DFT results

NiO (R-3m) by PBEsol+SOC -> calculated widest gap near the Fermi level 0.696 eV, calculated gap between filled and empty levels 0.696 eV; vs measured: band gap = 4.0 eV (powder, O K-edge x-ray emission and absorption)